Calculated properties

## LiTaOsGe (space group F-43m)
HSE06 hybrid DFT results
computed bandgap energy: 1.22 eV

## TiTa₃Zr₂N₆ (space group R32)
optB86b-vdW results
volume per atom: 10.9 Å³/atom

## Cs3Li3Bi2 (space group R-3m)
MACE-MPA-0 (machine-learned potential) results
formation energy from the elements: -0.40 eV atom⁻¹

## CaLi₂In (space group Fm-3m)
r2SCAN-L results
D(E) averaged from about 0.2 eV below to about 0.2 eV above EF: 0.643 states/eV per atom
average vF: 4.177 10⁵ m/s

## Pd₅Sn (space group C2)
GGA-PBEsol results
remark: doubtful: it relaxed to a cell whose proportions differ from the given one's by over 8%
lowest ω_opt(Γ) (< 0 if imaginary): 73.80 cm^-1

## alpha-NbPd₃, [110]–[001] shear strain: +5.4%
GGA-PBEsol results
D(E) averaged from about 0.2 eV below to about 0.2 eV above EF: 0.463 states/eV per atom
average vF: 4.580 10⁵ m/s
strain energy: 16.73 meV per atom
τ: 6.643 GPa

## ordered W₂.₅Mo₀.₅Si (space group P-4m2)
GGA-PBEsol results
ρ(300 K): 13.8 μΩ-cm

## wurtzite indium(III) nitride (space group P6₃mc)
DFT-LDA results
volume per atom: 15.1 Å³/atom
experimental value: volume = 15.39 Å³/atom (diffraction)

## Sr6ZrO8 (space group Fm-3m), at 2 GPa
r2SCAN+rVV10 results
computed bandgap energy: 4.29 eV

## NbAuB (space group P-62m)
HSE06 hybrid DFT results
D(E) averaged from about 0.2 eV below to about 0.2 eV above EF: 0.554 states/eV per atom

## ordered BaSe₀.₅Te₀.₅ (space group R3m)
r2SCAN0 results
volume per atom: 39.9 Å³/atom

## HfRu₃B (space group Pm-3m)
AM05 results
formation energy from the elements: -0.47 eV atom⁻¹

## Ba2LaRuO6 (space group R-3), +1% uniaxial strain along [11-20]
PET-OMat-S (machine-learned potential) results
remark: not the ground state; without LO-TO splitting
highest-frequency Γ mode without LO–TO splitting: 701 cm^-1

## Ru₂SiP (space group P4/mmm)
SCAN results
D(E) averaged from about 0.2 eV below to about 0.2 eV above EF: 0.444 states/eV per atom

## LiAgAl₂Te₃Se (space group Cm)
r2SCAN meta-GGA results
formation energy from the elements: -0.70 eV atom⁻¹

## Pb₅S₂Se₂Te (space group R3m)
r2SCAN meta-GGA results
remark: without LO-TO splitting
highest-frequency Γ mode without LO–TO splitting: 221 cm^-1

## RuRh₃ (space group P4/mmm)
r2SCAN meta-GGA results
volume per atom: 13.7 Å³/atom

## Sn₂Sb₂Te₃Se₂ (space group Cm)
DFT-LDA results
remark: doubtful: differences from other cells or methods may come from unequal k-meshes, smearings or other settings
frequency of the highest optical mode at Γ in the computed cell: 156.8 cm^-1

## Pb₃ZnSTe₃ (space group Amm2)
r2SCAN meta-GGA results
formation energy from the elements: -0.49 eV atom⁻¹

## CaTaGe (space group P4/nmm)
HISS results
D(E) averaged from about 0.2 eV below to about 0.2 eV above EF: 0.369 states/eV per atom

## BePb₄S₅ (space group Immm)
PET-OMAD-S (machine-learned potential) results
formation energy from the elements: -0.45 eV atom⁻¹

## Sc₃CuAl₂ (space group P4/mmm)
HISS results
remark: without LO-TO splitting
highest-frequency Γ mode without LO–TO splitting: 295 cm^-1

## Nb3Mo2Co (space group P4/mmm)
GGA-PBEsol results
D(E) averaged from about 0.2 eV below to about 0.2 eV above EF: 0.956 states/eV per atom
G_VRH: 62.55 GPa
E_Hill: 171.8 GPa
single-crystal elastic constant C11: 370.8 GPa
single-crystal elastic constant C12: 169.9 GPa
single-crystal elastic constant C13: 143.6 GPa

## NaCd₂ScSe₃S (space group Cm)
r2SCAN meta-GGA results
remark: without LO-TO splitting
highest-frequency Γ mode without LO–TO splitting: 343 cm^-1

## CaMnF6 (space group R-3), +1.5% biaxial strain in the (0001) plane, other dimensions held
r2SCAN+rVV10 results
remark: doubtful: it relaxed to a cell whose proportions differ from the given one's by over 8%
largest local magnetic moment (spin contribution): 2.569 μB
strain energy: 0.811 meV per atom
average in-plane stress (tensile positive): 0.630 GPa

## ditantalum silicide (Ta₂Si) (space group I4/mcm), biaxial ε∥ = +1.2%, (110) plane
GGA-PBEsol results
remark: without LO-TO splitting
highest-frequency Γ mode without LO–TO splitting: 421 cm^-1

## GaAlInB₂N₅ (space group Cm), biaxial ε∥ = -0.8%, (001) plane
r2SCAN meta-GGA results
computed lowest direct bandgap: 2.389 eV

## Ta₂PdAuAl₂ (space group C2/m)
SevenNet-l3i5 (machine-learned potential) results
lowest ω_opt(Γ) (< 0 if imaginary): 30.56 cm^-1

## NaLiSeO₄ (space group I-4)
SevenNet-0 (machine-learned potential) results
volume per atom: 15.6 Å³/atom

## CdGaAsTe (space group R3m)
DFT-LDA results
lowest ω_opt(Γ) (< 0 if imaginary): 36.88 cm^-1

## Cd3Zn2Te5 (space group Imm2)
DFT-LDA results
computed lowest direct bandgap: 0.845 eV
experimental value: Zn0.40Cd0.60Te (alloy, F-43m): band gap = 1.84 eV (film, 4.5 K, exciton photoluminescence plus binding energy)

## CoNi3In4 (space group Im-3m)
r2SCAN meta-GGA results
net magnetic moment μ: 0.21 μB/atom